DFT (LDA) predicts that SnSeS [#10] has a highest zone-center phonon frequency of the computed cell of 304.9 cm-1. DFT-PBE predicts that the neutral point defect Vac_Pt in PtSi4 [#125] (40-atom cell) has a mean density of states in a window of roughly ±0.4 eV centred on EF of 0.380 states/eV per atom. PET-OMat-S (machine-learned potential) predicts that the point defect Bi_Nb in anti-NiAs-type niobium nitride (1 in 18) has an energy of substitution of 5.8 eV. DFT-PBEsol predicts that the (11-20) surface of TaWN2 [#156] (7.6 Å film) has a workfunction of 3.7 eV. DFT-PBE gives the (110) surface of B2 iron rhodium (6.4 Å film) an average nearest-neighbor distance of 2.566 Å, a slab thickness d between the centres of the outermost atoms of 4.324 Å and a min. internuclear distance of 2.524 Å. PET-OMat-S (machine-learned potential) predicts that the neutral point defect Vac_Fe in marcasite-type iron diselenide [#58] (24-atom cell, Fe-rich) has a formation energy E_f of 1.6 eV. DFT-r2SCAN predicts that the point defect Al_Co (6-fold site) in Co3S4 (tricobalt tetrasulfide) [#141] (1 in 12) (remark: doubtful) has a mean density of states in a window of roughly ±0.4 eV centred on EF of 0.670 states/eV per atom. PBE+D3(BJ) gives a 2D sheet of In2S3 (indium sulfide) [#166] (1 layer) an ionization energy of 6.9 eV. HSE06@PBE predicts that the (0001) surface of Na3As-type sodium antimonide (14.3 Å film) has a calculated energy gap of 1.1 eV. As measured, Na3Sb (hexagonal, P63/mmc) has a band gap of 1.1 eV (n-type photocathode). PBE+D3(BJ) gives a neutral Mo vacancy (site 2 of 4) in Mo4S7Se [Pm] (24-atom cell) a calculated E_LUMO − E_HOMO of 0.017 eV. DFT-PBEsol gives the point defect Ga_Si (site 3 of 3) in Si5CGe4 [#119] (10% Ga) (remark: doubtful) a mean density of states in a window of roughly ±0.4 eV centred on EF of 0.157 states/eV per atom. DFT-PBE predicts that the neutral point defect Vac_F in Cs2CdHgF6 [#225] (30-atom cell) has a mean radial shift ⟨Δr⟩ of the defect's first neighbours (negative if inward) of -0.018 Å and a largest atomic shift in the host crystal of 0.310 Å. AM05 predicts that antiperovskite La3InN [#221] has a mean density of states in a window of roughly ±0.4 eV centred on EF of 0.583 states/eV per atom. PBEsol0 gives HfZrO4 [I-4m2] a calculated largest eigenvalue gap in the neighborhood of the Fermi level of 6.427 eV and a calculated E_LUMO − E_HOMO of 6.427 eV. DFT-HSE06 predicts that the (010) surface of CaMgSi (calcium magnesium silicide) [#62] (11.0 Å film) has a calculated minimum direct band gap of 0.625 eV. In the lab, bulk CaMgSi (Pnma) shows a band gap of 0.26 eV (photoemission). DFT-PBEsol predicts that the (100) surface of ZrSiSe (zirconium silicon selenide) [#129] (7.2 Å film) (remark: doubtful: the gap is so narrow that the bands may be crossed or inverted) has a calculated energy gap of 0.1 eV. DFT-PBEsol predicts that the point defect Al_Sn in SnGeN2 [#46] (1 in 8) (remark: doubtful) has an energy of substitution of -0.6 eV. PBE+D3(BJ) predicts that TaNbS4 [#194] has a unit cell dimension a of 3.312 Å and a unit-cell parameter c of 23.02 Å. PBE+D3(BJ) gives a neutral H interstitial in Au [Fm-3m] (27-atom cell) (remark: doubtful) a mean density of states in a window of roughly ±0.4 eV centred on EF of 0.278 states/eV per atom. DFT-PBEsol gives a film with its surfaces parallel to the (001) planes of BaPtSi (about 10 Å thick (on the ordered crystal's own axes), with Ag for the outermost Pt) a mean density of states in a window of roughly ±0.2 eV centred on EF of 0.465 states/eV per atom. DFT-PBE predicts that the neutral point defect Vac_Cd in wurtzite cadmium telluride [#186] (36-atom cell) (remark: doubtful) has a total spin moment ms of the cell of 0.491 μB and a largest atomic spin magnetic moment of 0.046 μB. SCAN predicts that ScAl2BiO6 [#146] has a volume per atom of 10 Å^3/atom. SevenNet-0 (machine-learned potential) gives LaYSc2O6 [Pmn21] a bulk modulus of 152 GPa. DFT (LDA) gives the (100) surface of Si2CN4 [#41] (5.5 Å film) an ionization energy of 6.7 eV.